According to r2SCAN, a (100) slab of orthorhombic ScNiP in Pnma (without spin polarization) has a work function of 2.56 eV.
At the r2SCAN level, tetragonal Y3Si2N in P4/mbm shows a bulk modulus of 103 GPa.
At the r2SCAN level, Y7CdF23 in Pm shows a shear modulus of 40 GPa and a Young's modulus of 104 GPa.
According to r2SCAN, the (221) surface of L12 NiPt3 in Pm-3m has a surface energy of 1.91 J/m2.
According to r²SCAN, against HSE06's band edges, interstitial H in Ga2Ti2O7 in C2/c has a defect's donor level, below the conduction-band bottom of 1.27 eV, a defect's deepest level, from the nearer band edge of 1.27 eV and a formation energy of interstitial H⁺ at the valence-band top, from H2 gas of -2.58 eV.
At the HSE06 with spin-orbit coupling level, monoclinic CuHgZnAlTe4 in Pc shows a calculated band gap of 1.30 eV.
At the r2SCAN level, a (111) slab of cubic SnGe19Si12 in I-43m (remark: may be polar) shows a surface energy of 1.34 J/m2.
At the r²SCAN+rVV10 level, monoclinic AgPS3 in C2/m shows a shear modulus of 11 GPa and a Young's modulus of 28 GPa.
At the HSEsol level, orthorhombic EuMgIn11Al3F24 in Cmmm shows a density of 4.81 g/cm³ and an energy above competing phases of 147 meV/atom.
At the r2SCAN level, orthorhombic La2Pt in Pnma shows a shear modulus of 15 GPa and a Young's modulus of 42 GPa.
According to r²SCAN+rVV10, monoclinic Mo2Te3 in C2/m (remark: the magnetic order is undecided) has a largest atomic moment of 0.10 μB, a magnetisation of 0.01 T, a size of the spin polarisation at Fermi level of 14 % and a lead of parallel spins over the best other order of 1 meV per magnetic atom.
According to r2SCAN, Cu2SiSe3 in Imm2 has a formation energy of -0.35 eV/atom.
At the PBEsol level, monoclinic KNbO3 in P2_1/c shows a magnetic moment of 0.00 μB/atom.
According to r2SCAN, K2Ru3CuP4 in P-4m2 has a bulk modulus of 53 GPa.
At the r²SCAN+U+rVV10 level, tetragonal CuGeO3 in P4_2/nmc shows a volume of 11.2 Å³/atom. In experiments on CuGeO3 (Pmma), the volume is 11.95 Å³/atom (diffraction).
According to r2SCAN, tetragonal MgPt5Si in P4/mmm has a volume of 15.4 Å³/atom.
According to r2SCAN, a (01-11) slab of rhombohedral Ba2Pd3Ag8Cd6 in R-3m has a surface energy of 0.78 J/m2.
According to r2SCAN, monoclinic Hf5Ir2Cu3AlSn4 in C2 has a density of 10.95 g/cm³, an energy above competing phases of -45 meV/atom and a cohesive energy of 5.54 eV/atom.
According to r2SCAN, cubic CoNi3Ga4 in Im-3m has a formation energy of -0.32 eV/atom.
According to r2SCAN, Rh2Pd5Au6Hg2Cd12 in Cmmm has a calculated band gap of 0.00 eV.
According to r2SCAN, a (230) slab of orthorhombic Zn4PS2Br in Pmn2_1 has a surface energy of 0.41 J/m2.
At the r2SCAN level, a (10-13) slab of C14 Laves phase KAu2 shows a surface energy of 0.46 J/m2.
At the PET-MAD level, the (0001) surface of Sr3Ca2As3 in P63/mcm shows an adsorption energy of whole NH3 by a learned potential, which relaxed the structures of -0.94 eV.
According to r2SCAN, the (110) surface of Sc2Cu2Ag in I4/mmm has a surface energy of 1.30 J/m2.